At the r2SCAN level, the (010) surface of CoCuSi2 in Pmc21 (11.3 Å film) shows a calculated band gap of 0.0 eV.
Experiment gives bulk Ga2O3 (β, C2/m) an optical gap of 4.7 eV (single crystal, (100) face, UV transmission). At the revPBE+D3(BJ) level, a (100)-oriented surface of monoclinic gallium oxide (6.1 Å film) shows a calculated band gap of 2.1 eV.
According to PBE, Na₄SiGeS₄O₂ in Cm, no. 8 has a calculated band gap of 2.5 eV.
According to PBEsol, the (11-20) surface of NaNbSe2 in P63/mmc (8.8 Å film) has a calculated band gap of 0.0 eV.
Measurements on PbBi2Te4 (R-3m) find a band gap of 0.23 eV (an indirect gap, at 17 K, by angle-resolved photoemission, on a single crystal). At the HSE06 level, rucklidgeite (PbBi₂Te₄) in R3̄m, no. 166 shows a calculated band gap of 0.8 eV.
At the HSE06@PBE level, a (100)-oriented surface of NaLiC₂ in Imm2, no. 44 (6.1 Å film) shows a calculated band gap of 4.5 eV.
At the r2SCAN+rVV10 level, the (010) surface of Pt2GeSi in P21/m (7.3 Å film) shows a calculated band gap of 0.0 eV.
According to PBE, the (100) surface of Co3PdGe4 in C2/m (17.3 Å film) has a calculated band gap of 0.0 eV.